Task: estimate the DFT (r2SCAN) result for Ti3Mo2Si2C7 (R3m).
Answer: formation energy from the elements -0.06 eV atom⁻¹

Q: What does DFT-PBEsol give for orthorhombic YScPdCu (Amm2)?
A: The resistivity ρ at 300 K is 28.3 micro-ohm cm.

Task: estimate the hybrid DFT (HSE06) result for HfZrGe2As2 (P4mm).
Answer: formation energy from the elements -0.79 eV atom⁻¹

Task: estimate the BEEF-vdW result for tetragonal ScIrRhAl (I-4m2).
Answer: electronic DOS in a window of about ±0.4 eV centered on the Fermi energy 0.262 states/eV per atom

Q: What does DFT (r2SCAN) give for tetragonal BeZn4S5 (I-4m2)?
A: The harmonic mean of the directional hole effective masses is 0.447 m_e.

Q: What does hybrid DFT (HSE06) give for CoNiZnGe (I-4m2) (remark: without LO-TO splitting)?
A: The top zone-centre optical mode is 247 cm⁻¹.

Task: estimate the HSE03 result for gray tin (Sn).
Answer: electronic DOS in a window of about ±0.2 eV centered on the Fermi energy 0.016 states/eV per atom

Task: estimate the rVV10 result for gamma′-GaSe (R-3m).
Answer: calculated Eg 0.20 eV
Experiment gives GaSe (P-6m2) a band gap of 2.0 eV (300 K).

Q: What does PET-OMAD-S (machine-learned potential) give for trigonal InGa4AlN6 (P3m1)?
A: The volume is 11.9 Å^3/atom.

Task: estimate the GW (G0W0@PBEsol) result for hexagonal Ga2S3 (P61) (biaxially strained by +1% in the (0001) plane).
Answer: calculated Eg 3.05 eV
When unstrained Ga2S3 (Cc) is measured, the band gap is 3.2 eV.

Q: What does rVV10 give for orthorhombic CuC2N3 (Cmcm)?
A: The calculated lowest direct band-gap energy E_dir is 2.270 eV.

Task: estimate the HISS result for trigonal InAl2P2N (P3m1).
Answer: calculated lowest direct band-gap energy E_dir 1.242 eV